First-principles data

| Formula | Space group | System | observed | Functional | Remark | Result |
|---|---|---|---|---|---|---|
| W4MoN5 | Cm | - | - | LAK | - | mean density of states in a window of roughly ±0.2 eV centred on E$_{F}$ 0.502 states/eV per atom |
| GeCdSeTe | P-6m2 | on the lattice of GeZnSeTe | - | LDA | - | mean density of states in a window of roughly ±0.2 eV centred on E$_{F}$ 0.576 states/eV per atom |
| hexagonal Mg$_{4}$CuAs$_{3}$ | P-6m2, #187 | - | - | vdW-DF-cx | - | mean density of states in a window of roughly ±0.2 eV centred on E$_{F}$ 0.158 states/eV per atom |
| orthorhombic Pb$_{3}$Si$_{5}$ | Pmm2, #25 | - | - | r²SCAN+SOC | - | mean density of states in a window of roughly ±0.2 eV centred on E$_{F}$ 0.218 states/eV per atom |
| hexagonal CoPd | P-6m2, #187 | - | CoPd (alloy, Fm-3m): ordered moment = 2 μB (for Co, neutron diffuse scattering) | PBEsol | - | mean density of states in a window of roughly ±0.2 eV centred on E$_{F}$ 1.076 states/eV per atom; Fermi-surface average of v$_{F}$ 3.192 10⁵ m/s; spin polarisation near the Fermi level -74.62 %; largest single-site spin moment (m$_{max}$) 1.951 Bohr magnetons |
| Zn3Sb2 | Pn-3m | - | - | r2SCAN | doubtful | mean density of states in a window of roughly ±0.2 eV centred on E$_{F}$ 0.192 states/eV per atom |
| rhombohedral TiNaNBr | R3m, #160 | - | - | AM05 | doubtful | mean density of states in a window of roughly ±0.2 eV centred on E$_{F}$ 0.375 states/eV per atom; spin polarisation near the Fermi level 46.58 % |
| tetragonal Fe$_{2}$LaSrO$_{6}$ | P4/mmm, #123 | spin-restricted | - | WC | - | mean density of states in a window of roughly ±0.2 eV centred on E$_{F}$ 1.396 states/eV per atom |
| hexagonal chromium nitride | P-6m2, #187 | [1-100]–[11-20] shear strain: +1.12% | - | LDA | - | mean density of states in a window of roughly ±0.2 eV centred on E$_{F}$ 0.636 states/eV per atom; Fermi-surface average of v$_{F}$ 3.605 10⁵ m/s; ΔE vs. the undeformed cell 0.871 meV/atom; shear stress 3.240 GPa |
| antiperovskite Ti3InC | Pm-3m | - | - | AM05 | - | mean density of states in a window of roughly ±0.2 eV centred on E$_{F}$ 0.656 states/eV per atom |
| rhombohedral PbSiBi$_{2}$ | R3m, #160 | under an applied pressure of 2 GPa | - | PBE+SOC | doubtful | mean density of states in a window of roughly ±0.2 eV centred on E$_{F}$ 0.626 states/eV per atom; Fermi-surface average of v$_{F}$ 7.846 10⁵ m/s |
| trigonal PtCo$_{2}$Fe$_{3}$ | P-3m1, #164 | - | - | vdW-DF2 | - | mean density of states in a window of roughly ±0.2 eV centred on E$_{F}$ 1.089 states/eV per atom; spin polarisation near the Fermi level -75.68 %; largest single-site spin moment (m$_{max}$) 2.870 Bohr magnetons |